With DFT-PBEsol, we obtain for NbW2Mo8 [C2/m] (+1.2% biaxial strain in the (001) plane) a density of states within about 0.4 eV of the Fermi level of 0.576 states/eV per atom, an energy relative to the unstrained cell of 5.499 meV/atom and a mean in-plane stress, positive in tension of 5.085 GPa.

Calculations on PtNi4 [I4/m] with MEAM (force field) yield a volume of 11.7 Å³ per atom.

With mBEEF, we obtain for Sn₃Au₂In₂ [I4/mmm] a computed band gap of 0.00 eV.

When SnCo2V (Fm-3m) is measured, a = 5.98 Å (L2_1). With DFT-PBEsol, we obtain for SnCo₂V [Fm3̄m] a density of 9.144 g/cm³, a mean distance to the nearest neighbour of 2.569 Å, a lattice constant a of 5.933 Å and a mean distance from the V site to its 8 nearest neighbours of 2.569 Å.

Calculations on C₂H₆Hg₂O₆S₂ [C2/c] (P = 3 GPa) with HSEsol+SOC (remark: doubtful) yield a hole mass (harmonic mean over directions) of 1.365 m_e.

With DFT-HSE06, we obtain for In₄Ir [Im3̄m] (in the FeIn₄ lattice) a density of states within about 0.2 eV of the Fermi level of 0.599 states/eV per atom.

Calculations on C10H8As3O6Nb [C2] with r²SCAN+D3(BJ) yield a density of 2.374 g/cm³, a mean distance to the nearest neighbour of 1.296 Å, a lattice constant a of 10.10 Å, a lattice constant b of 14.93 Å, a lattice constant c of 6.480 Å and a β of the conventional cell of 129.1 °.

Calculations on Mn₃CrNb₄ [P4/mmm] with PET-OMat-S (machine-learned potential) yield an elastic constant C44 of 57.75 GPa, a Poisson's ratio (Hill average) of 0.329, a longitudinal speed of sound in a polycrystal of 6.083 km/s, a transverse speed of sound in a polycrystal of 3.072 km/s and an elastic Debye temperature of 419.4 K.

In experiments on SnSe2 (P-3m1), the band gap is 1.23 eV (piezoreflectance and absorption). Calculations on SnSe₂ [P2₁/c] with HSE06+D3 yield a computed band gap of 2.28 eV.

Calculations on BiNaS₂ [R3m] with PET-OMat-S (machine-learned potential) yield an energy of formation of -0.72 eV per atom.

Calculations on BaMgAgGa2 [F222] with DFT-PBEsol yield a density of states within about 0.4 eV of the Fermi level of 0.565 states/eV per atom.

Calculations on ordered K₂PtTe₁.₅Se₀.₅ [Cm] with DFT-HSE06 yield a computed smallest direct gap of 2.056 eV.

Calculations on CdNa₂SiSeS₃ [P2] with DFT-HSE06 yield an energy relative to the Cm order of -0.067 meV/atom.

With DFT-r2SCAN, we obtain for GaAg₃Sr₄ [Pmm2] (in the Sr₄Zn₃Ga lattice) a bulk modulus of 33 GPa.

Calculations on Ca4Ti3O10 [I4/mmm] (at 20 GPa) with TPSSh yield a computed smallest direct gap of 3.341 eV.

Experiment gives Co (Fm-3m) a Young's modulus of 199.7 GPa (β (fcc), 298 K) and a C11 of 225 GPa (298 K). Experiment gives Co (P63/mmc) a shear modulus of 74.82 GPa (polycrystal, 298 K). Calculations on Co [Fm-3m] with DFT-r2SCAN yield a density of states within about 0.2 eV of the Fermi level of 0.650 states/eV per atom, a mean Fermi velocity of 5.370 10⁵ m/s, a spin polarisation near the Fermi level of -61.32 %, a shear modulus (Hill average) of 109.4 GPa, a Young's modulus (Hill average) of 280.4 GPa and an elastic constant C11 of 289.7 GPa.